Simulation summary

Compound & Space group & Case & experimental value & Functional & Average volume per atom [A^3/atom] \\
\hline
CrMnO4 & Cmmm & -2.25% uniaxial strain along [100] & unstrained CrMnO4 (Cmcm): volume = 12.84 Å³/atom (298 K, diffraction) & PET-OMat-S (machine-learned potential) & 9.6 \\